Computed values

- SrSbO2Cl in Cmcm: LDA orientationally averaged effective hole mass (harmonic average) 2.503 mₑ
- WYO4 in Cmmm: PBEsol (remark: doubtful) wavenumber of the lowest-lying optical phonon at the Brillouin zone centre (negative if imaginary) 31.60 cm⁻¹
- AgNaBr6 in R-3: PBEsol average volume per atom 28 Å^3/atom
- TaIrCo in P63/mmc: optB88-vdW ΔEf -0.5 eV atom⁻¹
- YAuInAl4 in P4/mmm: r2SCAN average volume per atom 20 Å^3/atom
- Ga2BiLaO6 in Imm2: r2SCAN average volume per atom 12 Å^3/atom
- zincblende CdSe, biaxial ε∥ = -2%, (110) plane: LDA wavenumber of the lowest-lying optical phonon at the Brillouin zone centre (negative if imaginary) 181.1 cm⁻¹
- Ag2ZnSiSTe3 in Cm: PBEsol ΔEf -0.2 eV atom⁻¹
- ordered Sn0.375Ge0.625 in P-4m2, biaxial ε∥ = +1.5%, (110) plane: GFN1-xTB (tight binding) average volume per atom 27 Å^3/atom
- CdBeGeS3O in P1, biaxial ε∥ = +2%, (010) plane: r2SCAN calculated bandgap 2.2 eV
- ZnCd2MgTe4 in Pmm2: r2SCAN (remark: without LO-TO splitting) maximum zone-center phonon frequency (no LO-TO splitting) 251 cm⁻¹
- SnCGeSi5 in Pmm2, +2.25% shear strain between [001] and [010]: GFN1-xTB (tight binding) wavenumber of the lowest-lying optical phonon at the Brillouin zone centre (negative if imaginary) 53.05 cm⁻¹
- NaBiSSe in R3m: M06-2X calculated bandgap 4.4 eV
- Sn2Au in R-3m: HISS (remark: doubtful) average volume per atom 25 Å^3/atom; vs measured: Sn2Au (Pbca): volume 23.72 Å³/atom (diffraction)
- AlAgP2Se5S in P1: rVV10 effective mass of electrons 0.20 mₑ
- Pt2TaMg in Pmm2: PBEsol Hill-averaged Poisson ratio 0.342, longitudinal sound velocity vl (polycrystalline) 4.338 km/s, transverse wave speed cT in a polycrystalline solid 2.128 km/s, Debye temperature (elastic) 283.1 K
- In2Mg2Ag2TeSe5 in P1: HSE06 average volume per atom 29 Å^3/atom
- Ga2NbTi in P4/mmm: PET-OMAD-S (machine-learned potential) ΔEf -0.4 eV atom⁻¹
- VMnFeSn in F-43m, on the lattice of TaMnFeSn: r²SCAN+SOC (remark: doubtful) calculated bandgap 0.0 eV
- Rb4AlGa3Si2Ge2 in Imm2: PBEsol polycrystalline shear modulus in the Voigt-Reuss-Hill approximation 22.51 GPa, Hill Young's modulus EH 54.52 GPa, ΔE_mix vs. P-6m2 Rb2Ga2SiGe and P-6m2 Rb2Al2SiGe 2.727 meV/atom, Hill-averaged Poisson ratio 0.211, longitudinal sound velocity vl (polycrystalline) 4.082 km/s, transverse wave speed cT in a polycrystalline solid 2.470 km/s
- MgPb4S5 in R-3m: HSE06 calculated bandgap 0.8 eV
- Hg5CdSe2Te4 in Cm, at p = 3 GPa: PBEsol (remark: without LO-TO splitting) maximum zone-center phonon frequency (no LO-TO splitting) 185 cm⁻¹
- K3Ag3Sb2 in R-3m: HSE06 (remark: doubtful) effective mass of electrons 0.29 mₑ
- A15 PtCr3, at p = 6 GPa: HSE06 (remark: doubtful: the run may have ended in a false, metastable or unconverged electronic or spin state; without LO-TO splitting) maximum zone-center phonon frequency (no LO-TO splitting) 254 cm⁻¹